compound, space group, system, theory, average volume per atom [A^3/atom], experimental value
Sr2CuWO6, I4/m, +1.5% biaxial strain in the (100) plane, GGA-PBEsol, 13, unstrained Sr2CuWO6 (I4/m): volume 12.32 Å³/atom (diffraction)
NbLaCa2O6, P21/c, -, GGA-PBEsol, 14, -
anatase-type SnO2, I41/amd, -, r²SCAN, 14, SnO2 (P42/mnm): volume 11.91 Å³/atom (diffraction)
Ni4PdCo2Mn, P-4m2, -, GGA-PBEsol, 11, -
NiPtHf2Si4, Pm, -1.5% isotropic strain within the (001) plane, AM05, 14, -
Na6BaAs, R-3m, -, r²SCAN, 35, -
IrRh7, Fm-3m, -, mBEEF, 13, -
TlMoO4, Cmmm, -, GGA-PBEsol, 13, -
CdAl2O4, Imma, -, PET-OMat-S (machine-learned potential), 11, -
ordered Mg0.5Hg0.25Zn0.25Te, R3m, -, vdW-DF-cx, 33, -
Ga4Ni, P3121, -, GGA-PBEsol, 16, -
YNi3B2, P6/mmm, -, vdW-DF2, 12, -
ordered Cs0.5Na0.5Br, P4/nmm, -0.75% isotropic strain within the (001) plane, HSE, 39, -
tetragonal copper cadmium germanium selenide, -, +1% isotropic strain within the (001) plane, GGA-PBEsol, 23, -
Au5Co, P4/mmm, -, LDA, 16, -
BaSrIn2, R3m, -, HSE, 40, -
ordered Cd0.25Hg0.75Te, Pmn21, -, PET-OMAD-S (machine-learned potential), 35, -
Co3Ru6Mo, P3m1, -, SevenNet-l3i5 (machine-learned potential), 13, -
Y2W, I4/mmm, at 2 GPa, GGA-PBEsol, 24, -
Hg3Pt3La2, Amm2, -, PET-OMAD-S (machine-learned potential), 22, -
AuScTe2, R-3m, -, r²SCAN, 26, -
LaN2, Fm-3m, -, GGA-PBEsol, 16, -
ordered Ge0.8Sn0.2S0.2Te0.8, R-3m, under 2 GPa, r²SCAN, 25, -
Zn4PbTe5, R-3m, -, GGA-PBEsol, 25, -